Within r2SCAN, trigonal sodium barium aluminum silicide (NaBaAl2Si2) (P-3m1) is found to have a net moment of 0.0 μB per atom. Within HSE06, trigonal strontium gallium tin hydride (SrGaSnH) (P3m1) is found to have a calculated band gap of 0.9 eV. Within r2SCAN, trigonal scandium tantalum nitride (Sc4Ta3N5) (P-3m1) is found to have a density of 8.84 g/cm³, an energy above competing phases of 24 meV/atom, a cohesive energy of 7.01 eV/atom and a states at Fermi level of 0.20 per eV per atom. Within r2SCAN, orthorhombic ordered Sr2.5Ca0.5AlO4F (Fmm2) is found to have an energy of formation of -3.4 eV per atom. Within r2SCAN, orthorhombic lutetium rhenium boride (LuReB4) (Cmmm) is found to have a calculated band gap of 0.0 eV. Within r2SCAN+U, Ni5Cr2O8 (Immm) is found to have an energy of formation of -1.6 eV per atom. tetragonal magnesium manganese telluride (MgMn3Te4) (P-4m2) was studied in r2SCAN+rVV10, where its energy of formation equals -0.7 eV per atom. Within r2SCAN, monoclinic sodium cadmium osmium oxide (Na3Cd2OsO6) (C2/m) is found to have a volume of 12 Å³ per atom. Within r2SCAN+U+rVV10, KFe3F7 (R-3) (remark: the magnetic order is undecided) is found to have a net moment of 1.1 μB per atom. EuCdBr4 (P2/m) was studied in r2SCAN+rVV10, where its volume equals 32 Å³ per atom. Within r2SCAN, tetragonal ordered K0.5Na2.5NbO4 (P-4) is found to have a calculated least direct gap of 4.48 eV. orthorhombic LuO2H (Pmn2_1) was studied in r2SCAN+D4, where its energy of formation equals -2.9 eV per atom. Within HSE06, RbSbAsF7 (P1) is found to have a calculated band gap of 5.8 eV. tetragonal zirconium sulfide (ZrS4) (P4/nbm) was studied in HSEsol, where its calculated least direct gap equals 1.73 eV, its density equals 3.60 g/cm³ and its energy above competing phases equals 98 meV/atom. trigonal sodium calcium chromium fluoride (NaCaCrF6) (P312) was studied in r2SCAN+U (remark: the magnetic order is undecided), where its largest atomic moment equals 2.42 μB, its magnetisation equals 0.29 T and its lead of parallel spins over the best other order equals 0.0 meV per magnetic atom. Within r2SCAN+U, orthorhombic sodium iron chloride (NaFeCl4) (P2_12_12_1) is found to have a volume of 26 Å³ per atom. Experiment gives NaFeCl4 (P212121) a volume of 26.45 Å³/atom (diffraction). Within r2SCAN+rVV10, rhombohedral Mg3O8 (R-3m) is found to have a largest atomic moment of 0.22 μB, a magnetisation of 0.00 T and a lead of parallel spins over the best other order of -4 meV per magnetic atom. monoclinic Ba2BO6N (P2_1/m) was studied in r2SCAN, where its volume equals 17 Å³ per atom. orthorhombic PmRhBi intermetallic (Pnma) was studied in r2SCAN, where its density equals 10.79 g/cm³, its energy above competing phases equals -10 meV/atom and its states at Fermi level equals 0.57 per eV per atom. Within r2SCAN+U fit to orders, Monte Carlo, cubic cobalt manganese iron oxide (CoMnFe4O8) (F-43m) (transition: Curie) is found to have a Curie temperature by the fit to orders of 435 K. Within G0W0@r2SCAN, before the exciton, tetragonal LiBO2 (P4_12_12) is found to have a calculated band gap by G0W0, before the exciton of 11.19 eV. Within PBEsol, Reuss's bound at 300 K, tetragonal SrLiSF (P4/nmm) is found to have a Reuss bulk modulus at 300 K by PBEsol of 50 GPa. Within r2SCAN, trigonal CoO2H2 (P-3m1) is found to have a spin polarisation of a current along its best direction of 0.0 %, a largest altermagnetic splitting of 0.00 eV and a mean altermagnetic splitting of 0.000 eV. monoclinic ordered Ca2CdAs0.5P1.5 (Cm) (gap: HSE06, wavelength: 589, thickness: 500) was studied in r2SCAN, where its calculated Kane energy of the transition across the least direct gap equals 0.60 eV. SrSmAl8 (C2/m) was studied in r2SCAN, where its energy of formation equals -0.3 eV per atom. Within PBE, cubic potassium cobalt chloride (K2CoCl6) (Fm-3m) is found to have a density of 2.48 g/cm³, an energy above competing phases of -11 meV/atom, a cohesive energy of 2.90 eV/atom and a states at Fermi level of 1.18 per eV per atom. tetragonal copper aluminum tin selenide (CuAlSnSe4) (I-4) was studied in HSE06, where its calculated least direct gap equals 1.59 eV. LaCeNi2P2 (P-3m1) was studied in r2SCAN, where its volume equals 19 Å³ per atom. tetragonal lanthanum platinum germanide (LaPt2Ge2) (I4/mmm) was studied in r2SCAN, where its energy of formation equals -1.0 eV per atom. NaP2N3F2 (Cm) was studied in HSE06, where its volume equals 14 Å³ per atom. monoclinic lithium gadolinium oxide (LiGdO2) (P2_1/c) was studied in r2SCAN, where its density equals 7.09 g/cm³, its energy above competing phases equals -3 meV/atom and its cohesive energy equals 5.89 eV/atom. U2Re2Os (R-3m) was studied in r2SCAN, where its largest atomic moment equals 1.54 μB, its magnetisation equals 0.25 T and its size of the spin polarisation at Fermi level equals 16 %.